{"compound": "α-WCl6", "experiment": "volume = 25.50 Å³/atom (diffraction)", "method": "r2SCAN+rVV10", "volume per atom [Å³/atom]": 25.1}